Calculated properties

PBEsol run on ordered Sn0.5Si0.5O2 (P2), (100)-plane biaxial strain: -1.2% finished: lattice constant a = 5.786 Å, lattice constant b = 5.207 Å, lattice constant c = 8.298 Å, density = 4.239 g/cm³, mean distance to the nearest neighbour = 1.721 Å, shortest distance from Si to its first shell of neighbours = 1.626 Å
PBEsol run on HgCsAs3O6 (R3) finished: lattice constant a = 9.763 Å, lattice constant c = 7.981 Å, density = 4.947 g/cm³, mean distance to the nearest neighbour = 1.912 Å
PBE run on monoclinic GaInO3, at 10 GPa finished: lattice constant a = 12.77 Å, lattice constant b = 3.220 Å, lattice constant c = 5.982 Å, density = 6.422 g/cm³, mean distance to the nearest neighbour = 1.896 Å, shortest distance from O to its first shell of neighbours = 1.825 Å
r2SCAN run on cubic pyrochlore Y2Ge2O7 finished: lattice constant a = 9.925 Å, density = 5.911 g/cm³, mean distance to the nearest neighbour = 1.977 Å, shortest distance from Ge to its first shell of neighbours = 1.912 Å, longest distance from Ge to its first shell of neighbours = 1.912 Å
PBE run on InGa3As2Sb2 (Pm), -2% biaxial strain in the (001) plane finished: lattice constant a = 7.342 Å, lattice constant b = 4.219 Å, lattice constant c = 7.555 Å, density = 5.383 g/cm³, mean distance to the nearest neighbour = 2.571 Å, shortest distance from Ga to its first shell of neighbours = 2.534 Å
r2SCAN run on In8IrLa2 (P4/mmm), (001)-plane biaxial strain: +3.6% finished: lattice constant a = 4.902 Å, lattice constant c = 12.09 Å, density = 7.936 g/cm³, mean distance to the nearest neighbour = 3.118 Å, shortest distance from La to its first shell of neighbours = 3.319 Å, longest distance from La to its first shell of neighbours = 3.675 Å [measured: unstrained In8IrLa2 (P4/mmm): a = 4.706, c = 12.312 Å (293 K, diffraction)]
PBEsol run on InAg (P-6m2), (11-20)-plane biaxial strain: -2% finished: lattice constant a = 3.167 Å, lattice constant c = 4.432 Å, density = 9.376 g/cm³, mean distance to the nearest neighbour = 2.879 Å, shortest distance from Ag to its first shell of neighbours = 2.879 Å, longest distance from Ag to its first shell of neighbours = 3.287 Å
r2SCAN run on Ag6AuPd (P4/mmm), (001)-plane biaxial strain: -2.4% finished: lattice constant a = 3.984 Å, lattice constant c = 8.433 Å, density = 11.79 g/cm³, mean distance to the nearest neighbour = 2.817 Å, shortest distance from Pd to its first shell of neighbours = 2.817 Å, longest distance from Pd to its first shell of neighbours = 2.876 Å
r2SCAN run on Zr2SnBaO6 (Pmm2), (001)-plane biaxial strain: +1% finished: lattice constant a = 4.213 Å, lattice constant b = 8.440 Å, lattice constant c = 4.198 Å, density = 5.946 g/cm³, mean distance to the nearest neighbour = 2.166 Å, shortest distance from O to its first shell of neighbours = 1.993 Å
PBEsol run on ordered PbZr0.5Ti0.5O3 (P4mm) finished: lattice constant a = 5.629 Å, lattice constant c = 4.271 Å, density = 7.968 g/cm³, mean distance to the nearest neighbour = 2.035 Å, shortest distance from Zr to its first shell of neighbours = 1.979 Å, longest distance from Zr to its first shell of neighbours = 2.292 Å
PBEsol run on HfO2 (P42/nmc), -2% biaxial strain in the (001) plane finished: lattice constant a = 3.481 Å, lattice constant c = 5.180 Å, density = 11.14 g/cm³, mean distance to the nearest neighbour = 2.037 Å, shortest distance from O to its first shell of neighbours = 2.037 Å, longest distance from O to its first shell of neighbours = 2.037 Å [measured: unstrained HfO2 (tetragonal, P42/nmc): density = 10.01 g/cm³ (high-temperature phase)]
PBEsol run on RuNiCl6, sheet finished: lattice constant a = 5.880 Å, mean distance to the nearest neighbour = 2.277 Å, height between the outermost atoms = 2.530 Å, shortest distance from Cl to its first shell of neighbours = 2.271 Å, longest distance from Cl to its first shell of neighbours = 2.315 Å
PBEsol run on SnSi2O6 (C2/c), (100)-plane biaxial strain: -0.5% finished: lattice constant a = 9.753 Å, lattice constant b = 8.897 Å, lattice constant c = 5.351 Å, density = 4.109 g/cm³, mean distance to the nearest neighbour = 1.667 Å, shortest distance from O to its first shell of neighbours = 1.607 Å
r2SCAN run on CaRb2H4 (I4/mmm), (110)-plane biaxial strain: -2% finished: lattice constant a = 4.462 Å, lattice constant c = 14.48 Å, density = 2.478 g/cm³, mean distance to the nearest neighbour = 2.414 Å, shortest distance from Rb to its first shell of neighbours = 2.821 Å, longest distance from Rb to its first shell of neighbours = 3.206 Å [measured: unstrained CaRb2H4 (I4/mmm): a = 4.498, c = 14.829 Å (diffraction)]
PBE run on ZnAgZrC2 (I-4m2), at 6 GPa finished: lattice constant a = 3.985 Å, lattice constant c = 11.38 Å, density = 5.301 g/cm³, mean distance to the nearest neighbour = 2.084 Å, shortest distance from Zn to its first shell of neighbours = 2.149 Å, longest distance from Zn to its first shell of neighbours = 2.149 Å
PBEsol run on B2 CuPd (Pm-3m), at 6 GPa finished: lattice constant a = 2.933 Å, density = 11.19 g/cm³, mean distance to the nearest neighbour = 2.540 Å, shortest distance from Cu to its first shell of neighbours = 2.540 Å, longest distance from Cu to its first shell of neighbours = 2.540 Å, change in volume = -2.951 % [measured: CuPd (Pm-3m) at ambient pressure: a = 2.988 Å]
PBEsol run on Sn2SiGe3 (P3m1) finished: lattice constant a = 4.195 Å, lattice constant c = 10.26 Å, density = 5.133 g/cm³, mean distance to the nearest neighbour = 2.482 Å
r2SCAN run on ordered AuIn0.5Ga0.5O2 (C2/m), under uniaxial strain of -2% in the [001] direction finished: lattice constant a = 12.48 Å, lattice constant b = 3.174 Å, lattice constant c = 5.385 Å, density = 10.09 g/cm³, mean distance to the nearest neighbour = 2.033 Å, shortest distance from Ga to its first shell of neighbours = 1.966 Å
PBEsol run on hexagonal Ni2Si, at 5 GPa finished: lattice constant a = 3.846 Å, lattice constant c = 4.874 Å, density = 7.737 g/cm³, mean distance to the nearest neighbour = 2.293 Å, shortest distance from Si to its first shell of neighbours = 2.221 Å, longest distance from Si to its first shell of neighbours = 2.533 Å [measured: Ni2Si (θ (Ni2In type), P63/mmc) at ambient pressure: a = 3.805, c = 4.89 Å; Ni2Si (θ, hexagonal, high-temperature, P63/mmc) at ambient pressure: density = 7.91 g/cm³]
PBEsol run on ordered InGa0.5Al0.5Se3 (R3), under uniaxial strain of +0.75% in the [0001] direction finished: lattice constant a = 6.641 Å, lattice constant c = 18.19 Å, density = 5.738 g/cm³, mean distance to the nearest neighbour = 2.575 Å, shortest distance from Ga to its first shell of neighbours = 2.561 Å, longest distance from Ga to its first shell of neighbours = 2.625 Å
PBE run on CsCl-type CsI finished: lattice constant a = 4.670 Å, density = 4.236 g/cm³, mean distance to the nearest neighbour = 4.044 Å, shortest distance from I to its first shell of neighbours = 4.044 Å, longest distance from I to its first shell of neighbours = 4.044 Å [measured: a = 4.56 Å (CsCl type), density = 4.51 g/cm³ (cubic, 298 K)]
PBEsol run on Na6S5O (P31m), (0001)-plane biaxial strain: +3.6% finished: lattice constant a = 7.698 Å, lattice constant c = 5.231 Å, density = 1.944 g/cm³, mean distance to the nearest neighbour = 2.286 Å, shortest distance from Na to its first shell of neighbours = 2.285 Å, longest distance from Na to its first shell of neighbours = 3.549 Å
PBEsol run on zinc-blende AlAs (F-43m), at 2 GPa finished: lattice constant a = 5.632 Å, density = 3.789 g/cm³, mean distance to the nearest neighbour = 2.439 Å, shortest distance from As to its first shell of neighbours = 2.439 Å, longest distance from As to its first shell of neighbours = 2.439 Å, change in volume = -2.576 % [measured: AlAs (cubic, F-43m) at ambient pressure: a = 5.661 Å (300 K), density = 3.76 g/cm³ (300 K)]
r2SCAN run on Zn5S3Se2 (R3m) finished: lattice constant a = 3.886 Å, lattice constant c = 47.71 Å, density = 4.639 g/cm³, mean distance to the nearest neighbour = 2.362 Å
PBE run on Co5Ru3V2Ti2 (P63/mmc) finished: lattice constant a = 4.934 Å, lattice constant c = 15.16 Å
PBE run on InAgSeS (I212121), (010)-plane biaxial strain: +1% finished: lattice constant a = 6.051 Å, lattice constant b = 6.021 Å, lattice constant c = 11.92 Å, density = 5.104 g/cm³, mean distance to the nearest neighbour = 2.566 Å, shortest distance from S to its first shell of neighbours = 2.534 Å
LDA run on Ga3AlAs4 (Cm), -3% biaxial strain in the (010) plane finished: lattice constant a = 14.33 Å, lattice constant b = 4.065 Å, lattice constant c = 6.664 Å, density = 5.176 g/cm³, mean distance to the nearest neighbour = 2.396 Å, shortest distance from Ga to its first shell of neighbours = 2.397 Å
r2SCAN+rVV10 run on BN (P-6m2), (0001)-plane biaxial strain: +1% finished: lattice constant a = 2.527 Å, lattice constant c = 6.455 Å, density = 2.309 g/cm³, mean distance to the nearest neighbour = 1.459 Å, shortest distance from N to its first shell of neighbours = 1.459 Å, longest distance from N to its first shell of neighbours = 1.459 Å [measured: unstrained BN (cubic, zincblende, F-43m): density = 3.48 g/cm³ (theoretical density); unstrained BN (α, hexagonal, P-6m2): a = 2.504, c = 6.661 Å]
r2SCAN run on MoTiSi2 (Pmm2) finished: lattice constant a = 3.120 Å, lattice constant b = 4.002 Å, lattice constant c = 4.652 Å, density = 5.718 g/cm³, mean distance to the nearest neighbour = 2.611 Å
PBEsol run on ordered In0.5Ga1.5O3 (R3), under uniaxial strain of -1.5% in the [0001] direction finished: lattice constant a = 5.149 Å, lattice constant c = 13.47 Å, density = 6.762 g/cm³, mean distance to the nearest neighbour = 1.953 Å, shortest distance from In to its first shell of neighbours = 2.079 Å, longest distance from In to its first shell of neighbours = 2.260 Å
PBE run on Pt2Mn5Re (P4/mmm), (001)-plane biaxial strain: -1.5% finished: lattice constant a = 3.719 Å, lattice constant c = 7.443 Å, density = 13.73 g/cm³, mean distance to the nearest neighbour = 2.622 Å, shortest distance from Pt to its first shell of neighbours = 2.620 Å, longest distance from Pt to its first shell of neighbours = 2.641 Å
PBE run on Sc2SeTe2, sheet finished: lattice constant a = 4.014 Å, mean distance to the nearest neighbour = 2.842 Å, height between the outermost atoms = 6.679 Å